DFT results

[DFT (PBEsol)] ordered Mg0.5Hg0.25Zn0.25Se in I-42m, No. 121: mean atomic volume = 25.7 A^3/atom
[BEEF-vdW] SrHgSn in P63mc, No. 186: mean atomic volume = 31.0 A^3/atom
[DFT (PBEsol)] PtZnSi in P4/nmm, No. 129: mean atomic volume = 16.3 A^3/atom
[hybrid DFT (HSE06)] CsO3Cl in P21/m, No. 11: mean atomic volume = 23.4 A^3/atom; vs expt.: CsO3Cl (R3m): volume 19.67 Å³/atom (298 K, diffraction)